DFT results

crystal  symmetry  system  method  remark  result  measured
As3Ge2Mg2P  C2, No. 5  germanium-site silicon, 1/8 substitution  DFT-HSE06  -  computed largest spacing between adjacent energy levels near the Fermi level 1.881 eV; computed HOMO-LUMO gap 1.881 eV  -
At2H4MgO2  C2/m, No. 12  -  DFT-HSE06  -  computed largest spacing between adjacent energy levels near the Fermi level 3.703 eV; computed HOMO-LUMO gap 3.703 eV  -
Pb8S4SeTe3  P-1, No. 2  -  HSEsol  -  computed largest spacing between adjacent energy levels near the Fermi level 0.891 eV; computed HOMO-LUMO gap 0.891 eV  -
Ba2LaRuO6  R-3  -  DFT-HSE06  -  computed largest spacing between adjacent energy levels near the Fermi level 2.273 eV; computed HOMO-LUMO gap 2.273 eV; maximum local spin moment 1.718 μB  Ba2LaRuO6 (P-1): ordered moment 1.96 μB (powder, for Ru, neutron diffraction)
AlFO4Sr3  I4/mcm, No. 140  strontium-site calcium (10-fold site), 1/12 substitution  WC  -  computed largest spacing between adjacent energy levels near the Fermi level 4.078 eV; computed HOMO-LUMO gap 4.078 eV  -
BiCa4NSe  Cmcm, No. 63  neutral hydrogen at an interstitial site, 28 atoms/cell  DFT-r2SCAN  -  computed largest spacing between adjacent energy levels near the Fermi level 1.248 eV; computed HOMO-LUMO gap 0.000 eV  -
lutetium tantalate  P21/c, No. 14  neutral lutetium-site vacancy, 48 atoms/cell  DFT-HSE06  -  computed largest spacing between adjacent energy levels near the Fermi level 2.667 eV; computed HOMO-LUMO gap 2.333 eV; total magnetic moment per cell 3 μB; maximum local spin moment 0.822 μB  -
AsS2Sb2  C2/m, No. 12  antimony-site sodium (5-fold site), 1/12 substitution  HSE06+D3(BJ)  -  computed largest spacing between adjacent energy levels near the Fermi level 0.279 eV; computed HOMO-LUMO gap 0.000 eV  -
Bi2Ge2STe4  R3m, No. 160  neutral sulfur antisite on the tellurium site (next to 3 Bi), 36 atoms/cell  r2SCAN+rVV10  -  computed largest spacing between adjacent energy levels near the Fermi level 0.644 eV; computed HOMO-LUMO gap 0.644 eV  -
HgMgS4Zn2  I-42m, No. 121  mercury-site indium, 1/4 substitution  DFT-HSE06  doubtful: a missing or small moment may come from starting with too little spin, or none  computed largest spacing between adjacent energy levels near the Fermi level 2.427 eV; computed HOMO-LUMO gap 0.000 eV  -
HfPtS2Se2  P-3m1  -  GW (G₀W₀@HSE06)  -  computed largest spacing between adjacent energy levels near the Fermi level 1.158 eV; computed HOMO-LUMO gap 1.158 eV  -
In5GaAs6  P3m1  -  DFT-HSE06  -  computed largest spacing between adjacent energy levels near the Fermi level 0.310 eV; computed HOMO-LUMO gap 0.310 eV  -
MgZn2S2Se  Cm  neutral Zn vacancy (next to 2 S and 2 Se), 36-atom cell  r2SCAN+rVV10  -  computed largest spacing between adjacent energy levels near the Fermi level 2.374 eV; computed HOMO-LUMO gap 0.000 eV  -
rhombohedral Ba2BiO6Ta  -  bismuth-site lutetium, 1/4 substitution  WC  -  computed largest spacing between adjacent energy levels near the Fermi level 2.523 eV; computed HOMO-LUMO gap 2.523 eV  Ba2BiO6Ta (R-3): band gap 3.2 eV (film, 40 nm, optical absorption)
NiO3Pt  R-3, No. 148  oxygen-site fluorine, 1/24 substitution  DFT-HSE06  not the ground state; doubtful  computed largest spacing between adjacent energy levels near the Fermi level 2.543 eV; computed HOMO-LUMO gap 2.543 eV; total magnetic moment per cell 15 μB  -
Cd3HgS3Se  Cm, No. 8  mercury-site lithium, 1/4 substitution  DFT-r2SCAN  -  computed largest spacing between adjacent energy levels near the Fermi level 1.186 eV; computed HOMO-LUMO gap 0.000 eV  -